DFT results

| crystal | space group | system | measured | theory | remark | result |
|---|---|---|---|---|---|---|
| In6SbAs2P3 | P31m | - | - | hybrid DFT (HSE06) | - | calculated band gap 0.40 eV |
| anosovite-type tantalum(V) nitride (001) | - | slab thickness = 15.4 Å | Ta3N5 (orthorhombic, Cmcm): ionisation energy = 6.2 eV (nanostructure, UPS) | DFT (PBEsol) | - | valence band maximum below the vacuum level 4.77 eV |
| TiTaGe2Si2 | F222 | - | - | MS2 | - | density of states N(E) averaged over approximately EF ± 0.4 eV 0.296 states/eV per atom |
| BaBrI | - | v_{I}^0 in a sheet, supercell of 36 atoms | - | DFT (PBEsol) | doubtful | E_vac − E_CBM 2.86 eV |